Simulation summary

In experiments on RbAlO2 (Fd-3m), the volume is 15.47 Å³/atom (diffraction). PBEsol predicts that RbAlO2 (space group Fd-3m, No. 227) has a volume of 16.3 Å³/atom.
PET-OMat-S (machine-learned potential) gives Sn2GeC (space group P-4m2, No. 115) (+1% isotropic strain within the (001) plane) a volume of 22.9 Å³/atom.
Experiment gives CdO (Fm-3m) a volume of 12.95 Å³/atom (diffraction). LDA gives wurtzite CdO a volume of 15.8 Å³/atom.
MACE-MPA-0 (machine-learned potential) predicts that Ba2SnTiO6 (space group Fm-3m, No. 225) has a volume of 13.8 Å³/atom.
MACE-MPA-0 (machine-learned potential) gives HfFe6Ge6-type LuMn6Sn6 (-1% isotropic strain within the (0001) plane) a volume of 17.9 Å³/atom.
SevenNet-0 (machine-learned potential) predicts that KLaTi2O6 (space group P4/mmm, No. 123) has a volume of 12.2 Å³/atom.
PET-MAD-S 1.6 (machine-learned potential) gives TiGeSi (space group C2/c, No. 15) a volume of 14.8 Å³/atom.
PBEsol gives B2AsSb (space group R3m) a volume of 15.8 Å³/atom.
Experiment gives PbHfO3 (Pbam) a volume of 13.97 Å³/atom (diffraction). PBEsol predicts that PbHfO3 (space group P4mm, No. 99) has a volume of 14.0 Å³/atom.
Experimentally, NaAu2 (Fd-3m) has a volume of 20.16 Å³/atom (diffraction). PBEsol predicts that NaAu2 (space group Fd-3m) (remark: doubtful) has a volume of 19.8 Å³/atom.
SevenNet-l3i5 (machine-learned potential) predicts that EuNi2As2 (space group I4/mmm, No. 139) (+0.8% isotropic strain within the (001) plane) has a volume of 17.2 Å³/atom.
PBEsol gives NbWHf2O8 (space group Immm) a volume of 12.0 Å³/atom.
r²SCAN+rVV10 gives AlBP2 (space group P-3m1, No. 164) a volume of 13.8 Å³/atom.
PBE gives Sn3As4 (space group P63/m) a volume of 34.2 Å³/atom.
In the lab, NaCuO (I4/m) shows a volume of 15.31 Å³/atom (diffraction). PBE gives NaCuO (space group P4/mmm, No. 123) a volume of 14.7 Å³/atom.
r2SCAN predicts that YIn2N3 (space group C2/c, No. 15) has a volume of 13.4 Å³/atom.